DFT results

Formula & Symmetry & Theory & Remark & Mean atomic volume [Å^3/atom] & expt. \\
\hline
In2TeSe & #123 & PBE & - & 28.7 & - \\
AlGaP2 & #115 & PET-MAD-S 1.6 (machine-learned potential) & - & 20.4 & - \\
Cd3F2Br2Cl2 & #69 & PBE+D3 & - & 29.1 & - \\
RhAl3 & #123 & PBE & - & 15.3 & - \\
Hf2ZrS4Se2 & #12 & LDA & - & 21.9 & - \\
NaLiO8Cl2 & #38 & PBE & - & 13.7 & - \\
Sb8S6TeSe5 & #6 & PBE+D3(BJ) & - & 25.4 & - \\
NbW2ReS8 & #25 & GFN1-xTB (tight binding) & doubtful: it relaxed to a cell whose proportions differ from the given one's by over 8% & 16.7 & - \\
InGa2Al2Sb5 & #8 & PBE & - & 31.1 & - \\
IrPtGeSi & #31 & MACE-MPA-0 (machine-learned potential) & - & 15.6 & - \\
Hf4AlNbC6 & #5 & PBE & - & 12.0 & - \\
Ba3SrF8 & Pm-3m & PBEsol & - & 18.4 & - \\
WSeTe & #164 & LDA & - & 21.9 & - \\
PtNiSi2 & #31 & PET-OMAD-S (machine-learned potential) & - & 13.4 & - \\
YOI & #129 & vdW-DF-cx & - & 23.2 & - \\
AlGaF6 & P4/mmm & PET-MAD-S 1.6 (machine-learned potential) & - & 12.5 & - \\
TiReSi & P-62m & SevenNet-0 (machine-learned potential) & - & 14.5 & - \\
InGaSc2O6 & R3 & PBEsol & - & 11.4 & - \\
PbGeSSe & #31 & PBEsol & - & 23.9 & - \\
Hg4TeSe3 & #215 & Stillinger-Weber (force field) & - & 29.5 & - \\
Se2S & #5 & PET-MAD-S 1.6+D3(BJ) (machine-learned potential) & doubtful: it relaxed to a cell whose proportions differ from the given one's by over 8% & 27.1 & - \\
In2PSb & #8 & PET-MAD-S 1.6 (machine-learned potential) & - & 30.0 & - \\
HfSSe & P3m1 & LDA & - & 22.0 & - \\
InBAl2N4 & #6 & PET-OMAD-S (machine-learned potential) & - & 10.4 & - \\
SrC2N2S2 & C2/c & PBEsol & - & 18.6 & volume = 19.12 Å³/atom (diffraction) \\
MgCu3 & #166 & PBEsol & - & 13.2 & - \\
FeNiAs4 & R-3m & PBEsol & - & 15.7 & - \\
PbZrBr6 & #149 & r2SCAN+D3(BJ) & - & 35.1 & - \\
Mg2Hg2Se2TeS & #6 & PET-OMat-S (machine-learned potential) & - & 29.3 & - \\
BaSrAu10 & P6/mmm & PBEsol & doubtful: the k-mesh, or the interpolation on it, may be too coarse & 21.0 & - \\
Pb4Hf3ZrO12 & #107 & SevenNet-0 (machine-learned potential) & - & 14.7 & - \\
SnGeSe4 & C2/m & PBE+D3(BJ) & - & 23.9 & - \\